First-principles data

When rhombohedral trinickel tellurate (Ni₃TeO₆) (R3, rhombohedral) is calculated with rVV10, the spin magnetic moment of Ni is 1.49 μB. As measured, it has an ordered moment of 2.03 μB (for Ni, neutron powder diffraction).
When L21 Ni₂MnGa is calculated with rVV10, the spin magnetic moment of Ni is 0.38 μB and the spin magnetic moment of Mn is 3.25 μB. As measured, it has an ordered moment of 0.24 μB (L2_1, for Ni, extrapolated to 0 K, polarised neutron scattering) and an ordered moment of 2.27 μB (for Mn, 230 K, Mn on Mn site).
We ran BEEF-vdW on rutile-type nickelous fluoride and found that its spin magnetic moment of Ni is 1.65 μB. Experiment gives it an ordered moment of 1.99 μB (rutile, powder, for Ni, neutron diffraction).
When Ni31Si12 (P321) is calculated with DFT (r2SCAN), the spin magnetic moment of Ni is 0.00 μB.